Simulation summary

Compound; Symmetry; System; Functional; Remark; Result; experiment
In2Al3GaP4As2; C2; -; DFT-PBEsol; -; cell volume per atom 23 A^3/atom; -
CsO₄Br; I4₁/amd; -; DFT-HSE06; -; cell volume per atom 21 A^3/atom; volume 20.42 Å³/atom (diffraction)
Sr3GeO; Pnma; (001) surface, 10.6 Å film; PBEsol+D3; doubtful: it includes the strain energy of another functional's geometry; surface energy γ 1.0 J m-2; -
Cu₂HoSi₂; I4/mmm; neutral Ho-site vacancy (V_Ho), supercell of 25 atoms; DFT-r2SCAN; -; "electronic DOS in a window of about ±0.4 eV centered on the Fermi energy 0.444 states/eV per atom; spin polarization near the Fermi level -38.54 %; total spin magnetic moment of the cell 15.51 Bohr magnetons; largest on-site spin moment 3.844 Bohr magnetons"; -
Au₂Rb₂SeTe; Amm2; (0 1 0)-oriented surface, 3.5 Å thick film; DFT-HSE06; doubtful: the cells may differ in a second way, such as a distortion that only some of them made, so their differences needn't come from the stated change; surface energy γ 0.2 J m-2; -
Ni₂ZrSi₂; I4/mmm; Si-site Ru (Ru_Si), 1-in-10 replacement; SevenNet-0 (machine-learned potential); -; ΔE_sub 1.6 eV; -
YLu₃As₂SbBi; Pm; -; PET-OMat-S (machine-learned potential); -; "Voigt–Reuss–Hill shear modulus 39.01 GPa; isotropic Young's modulus in the Voigt–Reuss–Hill (VRH) scheme 98.05 GPa; highest zone-center phonon frequency of the computed cell 180.3 cm^-1; mixing enthalpy with respect to P2/m Lu₄As₂SbBi and P2/m Y₄As₂SbBi 1.796 meV/atom; Hill-averaged Poisson ratio 0.257; longitudinal sound velocity v_l (polycrystalline) 3.727 km/s"; -
Li2BeSn; F-43m; -; DFT-PBEsol; -; cell volume per atom 14 A^3/atom; -
In2GaAl2As5; Imm2; (010) surface, 6.2 Å film; r2SCAN+D4; -; VBM depth below vacuum 5.2 eV; -
Sn2Se3; R-3m; neutral Sn vacancy, 35-atom cell; r2SCAN+D3(BJ); -; "average displacement of first-nearest-neighbor atoms away from the defect site 0.011 Å; maximum host-atom displacement 0.123 Å"; -
GaB₃N₃P; P3m1; -; DFT-HSE06; -; "cell parameter a 2.882 Å; c lattice constant 9.608 Å; density ρ 4.209 g/cm^3; average distance from each atom to its closest neighbor 1.670 Å; minimum distance between any two atoms 1.547 Å"; -
Co₂NbMg; -; (110)-oriented film, around 11 angstroms thick, outermost magnesium swapped out for silver; DFT-PBEsol; -; electronic DOS in a window of about ±0.2 eV centered on the Fermi energy 0.838 states/eV per atom; -
NbTaTi₂N₄; I4/mmm; (1 0 0)-oriented surface, 10.8 Å thick film; DFT-PBEsol; -; work function Φ 3.1 eV; -
ordered Sr₀.₂₅Ca₀.₇₅Ag₂; C2; -; optPBE-vdW; -; electronic DOS in a window of about ±0.4 eV centered on the Fermi energy 0.398 states/eV per atom; -
Ca₃V₂O₈ (calcium orthovanadate); C2/m; -; B3LYP; -; "computed largest gap near E_F 5.465 eV; computed occupied-unoccupied gap 5.465 eV"; Ca3V2O8 (R3c): optical gap 3.5 eV (fundamental absorption boundary, optical absorption)
Cu₃AsS₄; I4̄2m; As-site Si (Si_As), 1-in-4 replacement; DFT-PBEsol; -; electronic DOS in a window of about ±0.4 eV centered on the Fermi energy 0.330 states/eV per atom; -